Within r2SCAN, α-V2Zn2O7 (biaxially strained by +3% in the (001) plane) is found to have an atomic volume of 13.6 Å^3/atom. Experiment gives unstrained V2Zn2O7 (C2/m) a volume of 12.71 Å³/atom (diffraction).

Within revTPSS, AgRbS (space group No. 129) is found to have an atomic volume of 25.4 Å^3/atom.

Within PBEsol, chalcopyrite GaCuS2 is found to have an atomic volume of 18.3 Å^3/atom. Measurements on it find a volume of 18.75 Å³/atom (diffraction).

H3SBr (space group No. 160) (uniaxially strained by -3% along [1-100]) was studied in r2SCAN+D3(BJ) (remark: doubtful: it relaxed to a cell whose proportions differ from the given one's by over 8%), where its atomic volume equals 15.0 Å^3/atom.

Within PBEsol, LaPbSbO6 (space group P312) is found to have an atomic volume of 14.8 Å^3/atom.

SiO2 (space group Ibam) (-1.2% uniaxial strain along [100]) was studied in PET-OMAD-S (machine-learned potential), where its atomic volume equals 13.1 Å^3/atom. Measurements on unstrained SiO2 (P3121) find a volume of 12.62 Å³/atom (diffraction).

Cu2ZrHf (space group No. 99) was studied in r2SCAN+SOC, where its atomic volume equals 17.0 Å^3/atom.

Mg2Be4S3Se3 (space group P3m1) was studied in PET-MAD-S 1.6 (machine-learned potential), where its atomic volume equals 18.5 Å^3/atom.

Within PBEsol, La5Ta2O12 (space group C2/m) is found to have an atomic volume of 15.3 Å^3/atom.

Within HSE06, MoTi3 (space group No. 63) is found to have an atomic volume of 16.5 Å^3/atom.

Within PBEsol, RuPb2 (space group I4/mcm) (at 3 GPa) is found to have an atomic volume of 20.7 Å^3/atom.

BiIrTi6 (space group No. 200) was studied in HISS, where its atomic volume equals 16.7 Å^3/atom.

IrAgK2Cl6 (space group No. 164) (uniaxially strained by +1% along [1-100]) was studied in Hartree-Fock, where its atomic volume equals 34.0 Å^3/atom.

Within r2SCAN, RbCsAg3AuAs2 (space group Cm) is found to have an atomic volume of 33.9 Å^3/atom.

Within HSEsol+SOC, WMo3 (space group No. 223) is found to have an atomic volume of 15.5 Å^3/atom.

AlIn3P4 (space group No. 25) was studied in r2SCAN, where its atomic volume equals 24.3 Å^3/atom.